Computed values

[DFT-LDA] fluorite-type CoSi2 (Fm-3m), +0.8% biaxial strain in the (110) plane: lowest optical phonon at the zone centre (negative if imaginary) = 334.4 cm⁻¹
[PBE+D3(BJ)] Se4 Ta1 Ti1 (P6̄m2) (remark: without LO-TO splitting): highest zone-center phonon = 312 cm-1
[optB88-vdW] zinc-blende tin monocarbide: volume = 17.0 Å³/atom
[PET-MAD-S 1.6 (machine-learned potential)] HTT lanthanum copper oxide, under uniaxial strain of +1% in the [001] direction: volume = 13.4 Å³/atom [lab value: unstrained La2CuO4 (Cmce): volume 13.58 Å³/atom (diffraction)]
[SCAN] La2NiGeO6 (P4/mmm): magnetic moment = 0.19 μB/atom
[GGA-PBEsol] Cl6 Cs1 Pb2 Rb1 (P4/mmm): density = 3.984 g/cm³, mean distance to the nearest neighbour = 3.031 Å, lattice constant a = 5.601 Å, lattice constant c = 11.23 Å, mean distance from the Cl site to its 2 nearest neighbours = 2.803 Å
[WC] Ga1 Si2 (P3̄m1) (remark: doubtful): density of states within about 0.2 eV of the Fermi level = 0.379 states/eV per atom
[GGA-PBEsol] Cd3 Mg1 Se3 Te1 (P3m1): elastic constant C13 = 34.46 GPa, elastic constant C33 = 76.20 GPa, elastic constant C44 = 11.56 GPa, Poisson's ratio (Hill average) = 0.368, longitudinal speed of sound in a polycrystal = 3.580 km/s, transverse speed of sound in a polycrystal = 1.635 km/s